Simulation summary

compound & symmetry & case & method & remark & result & experimental value \\
\hline
trigonal Pt$_{2}$ZrSe$_{6}$ & P$\bar{3}$m1 & on the lattice of TiPt2Se6 & PBE+D3(BJ) & - & average nearest-neighbor distance 2.559 angstrom; average nearest-neighbor distance at the 6-coordinate Zr site 2.678 angstrom & - \\
hexagonal LiK$_{5}$S$_{3}$ & P$\bar{6}$2m & - & r2SCAN meta-GGA & - & calculated band gap 2.08 eV & - \\
trigonal Ge$_{2}$V$_{2}$Te$_{5}$ & P$\bar{3}$m1 & - & rev-vdW-DF2 & - & theoretical density 6.343 g/cc; average nearest-neighbor distance 2.822 angstrom; a 4.036 angstrom; cell length c 16.43 angstrom; average nearest-neighbor distance at the 6-coordinate V site 2.796 angstrom & - \\
cubic ordered PbTe$_{0.75}$Se$_{0.25}$ & Pm$\bar{3}$m & -2% uniaxial strain along [110] & GFN1-xTB (tight binding) & - & average volume per atom 29.1 Å^3/atom & - \\
NaScMn4As4 & C2/m & +1% biaxial strain in the (010) plane & GGA-PBEsol & - & average volume per atom 15.7 Å^3/atom & - \\
monoclinic BeMgSe$_{4}$ & P2$_{1}$/c & - & PET-OMAD-S (machine-learned potential) & - & average volume per atom 19.2 Å^3/atom & - \\
tetragonal lithium iron arsenide & P4/nmm & spins alternating (100) planes & GGA-PBE & - & net spin moment 0.00 μB/atom & - \\
rhombohedral LaAlO3 & R-3c & -2% biaxial strain in the (0001) plane & GGA-PBE & - & average volume per atom 10.9 Å^3/atom & unstrained LaAlO3 (R-3c): volume 11.05 Å³/atom (diffraction) \\
trigonal PtCo$_{10}$Fe$_{3}$ & P3m1 & - & PET-OMat-S (machine-learned potential) & - & formation energy 0.05 eV/atom & - \\
Ag2CoP2O7 & C2/c & - & r2SCAN meta-GGA & - & highest spin moment of any atom 2.710 μ_B & - \\
trigonal Ni$_{2}$RuSi$_{6}$ & P$\bar{3}$m1 & - & GGA-PBE & - & DOS near E$_{F}$ (about ±0.2 eV) 0.268 states/eV per atom & - \\
NaLiCu2Se2 & P4mm & - & GGA-PBEsol & without LO-TO splitting & highest-frequency Γ mode without LO–TO splitting 217 1/cm & - \\
tetragonal SnLiH$_{3}$ & P4mm & - & MACE-MPA-0 (machine-learned potential) & - & average volume per atom 17.9 Å^3/atom & - \\
orthorhombic TiSi$_{2}$O$_{6}$ & C222 & on the lattice of SnSi2O6 & AM05 & - & m$_{h}$* (harmonic average over directions) 2.268 m_0 & - \\
calcite CaCO3 & R-3c & - & GGA-PBEsol & - & m$_{h}$* (harmonic average over directions) 2.457 m_0 & - \\
monoclinic FeRbTe$_{2}$ & C2/c & - & HSE06 hybrid DFT & - & calculated smallest direct gap 1.531 eV; highest spin moment of any atom 3.562 μ_B & - \\
trigonal Ge$_{2}$Au$_{2}$Te$_{5}$ & P$\bar{3}$m1 & P-3m1 order with 0% unlike pairs & rVV10 & - & DOS near E$_{F}$ (about ±0.4 eV) 0.539 states/eV per atom & - \\
cubic SrZrO3 & Pm-3m & - & DFT-LDA & - & isotropic Poisson ratio (VRH) 0.261; longitudinal sound speed in the polycrystalline material 7.486 km s⁻¹; speed of sound (shear waves, polycrystal) 4.260 km s⁻¹; Debye temperature (elastic) 590.3 K & SrZrO3 (Pnma): Poisson's ratio 0.25 \\
monoclinic SnSi$_{2}$O$_{6}$ & C2 & -2.25% biaxial strain in the (001) plane & CHGNet 0.3.0 (machine-learned potential) & - & average volume per atom 15.2 Å^3/atom & - \\
B1 titanium(IV) carbide & - & at 10 GPa & r2SCAN meta-GGA & - & average volume per atom 9.8 Å^3/atom & TiC (Fm-3m) at ambient pressure: volume 10.13 Å³/atom (diffraction) \\
trigonal bismuth sesquioxide & P$\bar{3}$m1 & at 4.5 GPa & revPBE & - & calculated smallest direct gap 1.606 eV & Bi2O3 (β, tetragonal, P-421c) at ambient pressure: band gap 2.58 eV \\
Fe3GaO6 & R3 & - & PET-OMat-S (machine-learned potential) & - & average volume per atom 10.5 Å^3/atom & - \\
beta-germanium(II) telluride & - & - & GGA-PBE & - & modulus of rigidity (Hill average) 41.88 GPa; modulus of elasticity (Hill average) 97.92 GPa; elastic stiffness coefficient c$_{11}$ 149.9 GPa; elastic stiffness coefficient c$_{12}$ -0.94 GPa; elastic stiffness coefficient c$_{44}$ 27.63 GPa & GeTe (R3m): shear modulus 23.4 GPa (ultrasonic pulse-echo time of flight); GeTe (rhombohedral, R3m): Young's modulus 58.5 GPa (ceramic, 300 K, derived from ultrasonic sound velocities) \\
YScAlInN4 & Cm & +1.2% uniaxial strain along [001] & GGA-PBE & - & average volume per atom 12.4 Å^3/atom & - \\